{"compound": "Ba2N", "space_group": "R-3m", "method": "optB88-vdW", "remark": "without LO-TO splitting", "highest Γ-point phonon frequency [cm^-1]": 316}
{"compound": "CsCl-type RuAl", "method": "DFT-PBEsol", "unit-cell edge length a [Å]": 2.976, "density ρ [g/cm^3]": 8.064, "mean nearest-neighbour distance [Å]": 2.578, "Ru–neighbour distance averaged over the 8 closest atoms [Å]": 2.578, "measured": "a = 2.992 Å (diffraction), density = 7.95 g/cm³ (B2)"}
{"compound": "antifluorite Rb2Se", "system": "(001) plane strained biaxially by -0.75%", "method": "revTPSS", "computed energy band gap [eV]": 2.2}
{"compound": "InBN2", "space_group": "P-4m2", "system": "-3% biaxial strain in the (001) plane", "method": "DFT-PBEsol", "remark": "doubtful", "static dielectric constant κ": 17}